{"formula": "Li5PTe", "sg": "P4/mmm", "xc": "r2SCAN", "density [g/cm³]": 2.674, "mean distance to the nearest neighbour [Å]": 2.677, "lattice constant a [Å]": 4.303, "lattice constant c [Å]": 6.481, "mean distance from the Te site to its 8 nearest neighbours [Å]": 2.717}
{"formula": "Sc2GaN3", "sg": "P3m1", "xc": "r2SCAN+SOC", "formation energy [eV per atom]": -1.39}
{"formula": "SrPd2Sb", "sg": "R-3m", "xc": "r2SCAN", "lattice constant a [Å]": 4.612, "lattice constant c [Å]": 15.53, "density [g/cm³]": 7.351, "mean distance to the nearest neighbour [Å]": 2.800}
{"formula": "KLiTe", "sg": "P4/nmm", "xc": "PBEsol+D3(BJ)", "mean electron effective mass [electron masses]": 0.23}
{"formula": "Y3PdIn2", "sg": "P-3m1", "xc": "HSE06", "formation energy [eV per atom]": -0.71}
{"formula": "Li2SrSnTe4", "sg": "I-42m", "xc": "r2SCAN+D3(BJ)-ATM", "remark": "doubtful: it includes the strain energy of another functional's geometry", "formation energy [eV per atom]": -1.02}
{"formula": "L12 PtNi3", "sg": "Pm-3m", "case": "ε_biax = -1% in the (110) plane", "xc": "PET-OMat-S (machine-learned potential)", "remark": "without LO-TO splitting", "highest zone-center phonon frequency [cm⁻¹]": 264}
{"formula": "tetragonal diplatinum silicide", "xc": "HISS", "volume [Å³ per atom]": 15.2, "lab value": "volume = 15.49 Å³/atom (diffraction)"}
{"formula": "LaScInN3", "sg": "Imm2", "xc": "HSE06", "calculated band gap [eV]": 1.10}
{"formula": "ordered BeSe0.5S0.5", "sg": "Cmmm", "xc": "TM", "mean electron effective mass [electron masses]": 0.45}
{"formula": "V2Mn3Al", "sg": "Cmmm", "xc": "PBEsol", "remark": "doubtful", "formation energy [eV per atom]": -0.31}
{"formula": "PtPdAgGa", "sg": "Cmm2", "xc": "PBEsol+DMFT", "largest lasting moment of a d shell in the paramagnet [μB]": 0.013, "largest instantaneous moment of a d shell [μB]": 0.672, "mass enhancement of the quasiparticles": 1.007}
{"formula": "CsRbH2Cl4", "sg": "I422", "xc": "PBEsol", "bulk modulus [GPa]": 13}
{"formula": "BaYAgTe3", "sg": "Cmcm", "xc": "HSE06", "calculated band gap [eV]": 1.41}
{"formula": "Pt7Ni", "sg": "Fm-3m", "case": "ε_biax = -1% in the (001) plane", "xc": "LDA", "density of states within about 0.2 eV of the Fermi level [states/eV per atom]": 1.754, "spin polarisation near the Fermi level [%]": -23.02, "largest spin moment on one atom [μB]": 0.805}
{"formula": "InGa5AlSb7", "sg": "R3m", "xc": "r2SCAN", "lattice constant a [Å]": 4.383, "lattice constant c [Å]": 75.25, "density [g/cm³]": 5.343, "mean distance to the nearest neighbour [Å]": 2.667}
{"formula": "ordered Mg0.25Cd0.25Zn0.5", "sg": "Cmmm", "xc": "HSE06", "density of states within about 0.2 eV of the Fermi level [states/eV per atom]": 0.356}
{"formula": "Zr3TiP2Te4", "sg": "Pm", "case": "on the lattice of Zr3TiP2Se4", "xc": "HSE06+D3(BJ)", "calculated band gap [eV]": 0.00}
{"formula": "BeCu2GeTe3Se", "sg": "P1", "xc": "PET-OMat-S (machine-learned potential)", "volume [Å³ per atom]": 24.7}
{"formula": "MgCdPd3Si", "sg": "R3m", "xc": "HSE03", "calculated band gap [eV]": 0.00}
{"formula": "Pb6HgTe7", "sg": "I4/mmm", "xc": "HSE06", "density [g/cm³]": 8.209, "mean distance to the nearest neighbour [Å]": 3.155, "lattice constant a [Å]": 4.584, "lattice constant c [Å]": 44.99, "mean distance from the Hg site to its 6 nearest neighbours [Å]": 3.167}
{"formula": "MnZnSn2O6", "sg": "R3", "xc": "HISS", "remark": "without LO-TO splitting", "highest zone-center phonon frequency [cm⁻¹]": 673}
{"formula": "Cu2PS4", "sg": "I-42m", "case": "ε_biax = -1.2% in the (001) plane", "xc": "SevenNet-l3i5 (machine-learned potential)", "volume [Å³ per atom]": 19.6}
{"formula": "Sc4AsSbBi2", "sg": "P2/m", "xc": "LDA", "calculated band gap [eV]": 0.00}